Simulation summary

- orthorhombic ordered W0.6Mo0.4Si2 (Fmmm, no. 69), +4.5% axial strain in the [100] direction: DFT (PBE) DOS within ~0.4 eV of EF 0.125 states/eV per atom
- rhombohedral ScAl2B2N5 (R3m, no. 160): r2SCAN meta-GGA theoretical Eg^dir 3.264 eV
- orthorhombic CuAl4 (Ccce, no. 68): MACE-MPA-0 (machine-learned potential) heat of formation 0.01 eV atom⁻¹
- orthorhombic ordered Al0.875In0.125N (Cmmm, no. 65): DFT (PBE) (remark: doubtful) me* 0.39 m0
- hexagonal TaVN2 (P-6, no. 174), +1.5% axial strain in the [1-100] direction: r2SCAN meta-GGA DOS within ~0.4 eV of EF 0.277 states/eV per atom, energy relative to the unstrained structure 2.943 meV atom⁻¹, σ_uniaxial (tensile > 0) 6.067 GPa
- FeCo2NiB2 (Cm), +2% biaxial strain in the (001) plane, other dimensions held: DFT (PBE) magnetization M 0.80 Bohr magnetons per atom
- tetragonal KSn2Cl5 (I4/mcm, no. 140), under an applied pressure of 4 GPa: DFT (PBE) static dielectric constant κ 36.2
- ordered AuAl0.5Ga0.5SeTe, 2D form: PBE+D3(BJ) (remark: doubtful) VBM depth below vacuum 5.53 eV
- fcc elemental ruthenium: DFT-LDA bulk elastic modulus 356 GPa; vs observed: Ru (hcp, P63/mmc): bulk modulus 348 GPa (powder, 300 K, diamond-anvil cell x-ray diffraction)
- trigonal MgZn2O3 (P3m1, no. 156): revTPSS theoretical Eg^dir 1.145 eV; vs observed: MgZn2O3 (alloy, P63mc): band gap 3.99 eV (film, optical transmission)
- monoclinic ordered Sn0.5Si2.5N4 (Pm, no. 6): HSE06@PBE theoretical Eg^dir 4.690 eV
- tetragonal YCoGa5 (P4/mmm, no. 123): BLYP theoretical band gap 0.00 eV; vs observed: band gap 0 eV (a metal, no gap)
- WMoSe4, sheet, +3.6% uniaxial strain in its plane, at right angles to a shortest lattice vector, other dimensions held: HSE06 hybrid DFT theoretical band gap 1.88 eV
- rhombohedral W4Ti (R-3m, no. 166): EAM (force field) (remark: without LO-TO splitting) ω_max(Γ) 303 cm-1
- Heusler TiCo2Mn (Fm-3m, no. 225): optB88-vdW average volume per atom 12.4 Å³ per atom
- CsNbS3 (Pm-3m): DFT-LDA DOS within ~0.2 eV of EF 0.389 states/eV per atom